Simulation summary

chalcopyrite BeSiN2 in I-42d was studied in HISS, where its computed direct band gap equals 5.701 eV.

Ba2Ca2IBr7 in Cm was studied in optB88-vdW, where its computed direct band gap equals 3.708 eV.

Within DFT-HSE06, ZrSi2O6 in Cm (on the lattice of ZrTi2O6) is found to have a computed direct band gap of 4.816 eV.

Within DFT-HSE06, Ag2CdSiTe4 in I-42m is found to have a computed direct band gap of 1.105 eV and an orientationally averaged effective hole mass (harmonic average) of 0.249 m_0.

Within LAK, SrHfO3 in C2/m is found to have a computed direct band gap of 4.373 eV. In experiments on SrHfO3 (Pnma), the band gap is 6.1 eV (film, spectroscopic ellipsometry).

Within PBEsol+D3(BJ), Ga3AlN4 in I-42m (+2.4% biaxial strain in the (001) plane, other dimensions held) is found to have a computed direct band gap of 1.925 eV. Measurements on Ga3AlN4 (alloy, P63mc) find a band gap of 3.95 eV (film, 106 nm, 300 K, spectroscopic ellipsometry).

Within DFT (LDA), HfZrO4 in P2/c is found to have a computed direct band gap of 4.111 eV.

Sr2Ge in Fm-3m (-0.5% uniaxial strain along [111]) was studied in DFT-HSE06, where its computed direct band gap equals 0.755 eV.